{"formula": "zinc-blende CdTe", "sg": "F-43m, #216", "xc": "PBEsol", "bulk modulus K [GPa]": 42, "measured": "bulk modulus 42.4 GPa (cubic, 298 K)"}
{"formula": "bcc Mo", "xc": "r2SCAN", "bulk modulus K [GPa]": 275, "measured": "bulk modulus 272.5 GPa (300 K)"}
{"formula": "Cd7SnS4Se4", "sg": "Cmmm", "xc": "MACE-MPA-0 (machine-learned potential)", "bulk modulus K [GPa]": 61}
{"formula": "fcc Pt", "xc": "PBE", "bulk modulus K [GPa]": 249, "measured": "bulk modulus 278.3 GPa (fcc)"}
{"formula": "BaZrGa₆", "sg": "P4/mmm, #123", "xc": "PET-OMat-S (machine-learned potential)", "bulk modulus K [GPa]": 55}
{"formula": "MoCo₂", "sg": "P6₃/mmc, #194", "xc": "PBEsol", "bulk modulus K [GPa]": 299}
{"formula": "ZrTaC₂", "sg": "P4/mmm, #123", "xc": "r2SCAN", "bulk modulus K [GPa]": 283}
{"formula": "NbZr4N5", "sg": "Immm", "xc": "SevenNet-0 (machine-learned potential)", "bulk modulus K [GPa]": 276}
{"formula": "Sn₂GeSiO₈", "sg": "Pmmm, #47", "xc": "PBE", "bulk modulus K [GPa]": 195}
{"formula": "Ti2HfMoC4", "sg": "C2/m", "xc": "PET-OMAD-S (machine-learned potential)", "bulk modulus K [GPa]": 249}
{"formula": "FeCo₃", "sg": "Pm-3m, #221", "xc": "optB88-vdW", "bulk modulus K [GPa]": 207}
{"formula": "Ga₂PSb", "sg": "P-4m2, #115", "xc": "PBE", "bulk modulus K [GPa]": 56}
{"formula": "NiAg2", "sg": "Immm", "xc": "EAM (force field)", "bulk modulus K [GPa]": 119}
{"formula": "CaBeO₄", "sg": "P2₁/c, #14", "xc": "PBEsol", "bulk modulus K [GPa]": 135}
{"formula": "Ca₂TiRuO₆", "sg": "P4/mmm, #123", "xc": "LDA", "bulk modulus K [GPa]": 215}
{"formula": "LaPd2Al3", "sg": "P6/mmm", "xc": "r2SCAN", "bulk modulus K [GPa]": 113}
{"formula": "Cu₄BN₂Cl", "sg": "P4/mmm, #123", "xc": "MACE-MPA-0 (machine-learned potential)", "bulk modulus K [GPa]": 73}
{"formula": "MnFe₂Ni₉", "sg": "Cmmm, #65", "xc": "MEAM (force field)", "bulk modulus K [GPa]": 183}
{"formula": "Ga₃AlAsSb₃", "sg": "P3m1, #156", "xc": "MACE-MPA-0 (machine-learned potential)", "bulk modulus K [GPa]": 52}
{"formula": "Cd₃Se₂Te", "sg": "P-3m1, #164", "xc": "PBE", "bulk modulus K [GPa]": 56}
{"formula": "GaAl₅N₃P₃", "sg": "P3m1, #156", "xc": "PBEsol", "bulk modulus K [GPa]": 117}
{"formula": "Y₃GaN₄", "sg": "R-3m, #166", "xc": "SevenNet-0 (machine-learned potential)", "bulk modulus K [GPa]": 156}
{"formula": "Ga₃PAs₂", "sg": "P3m1, #156", "xc": "MACE-MPA-0 (machine-learned potential)", "bulk modulus K [GPa]": 71}
{"formula": "cubic TaC", "xc": "PBE", "bulk modulus K [GPa]": 325, "measured": "bulk modulus 344 GPa (room-temperature experiment of Brown et al. 1966)"}
{"formula": "SnTiS₂Se₂", "sg": "P2/m, #10", "xc": "LDA", "bulk modulus K [GPa]": 50}
{"formula": "InAlPAs", "sg": "P3m1, #156", "xc": "PBEsol", "bulk modulus K [GPa]": 68}
{"formula": "ScLaBiAlO₆", "sg": "R3, #146", "xc": "PBE", "bulk modulus K [GPa]": 141}
{"formula": "BaMn₂SbBi", "sg": "P3m1, #156", "xc": "MACE-MPA-0 (machine-learned potential)", "bulk modulus K [GPa]": 32}
{"formula": "WP", "sg": "I4₁md, #109", "xc": "PBEsol", "bulk modulus K [GPa]": 261}
{"formula": "HfPI", "sg": "P3m1, #156", "xc": "PBE+D3(BJ)", "bulk modulus K [GPa]": 33}
{"formula": "VCd2Ge", "sg": "P4/mmm", "xc": "SevenNet-l3i5 (machine-learned potential)", "bulk modulus K [GPa]": 67}
{"formula": "VRuSb", "sg": "F-43m, #216", "case": "on the lattice of NbRuSb", "xc": "r2SCAN+SOC", "bulk modulus K [GPa]": 121}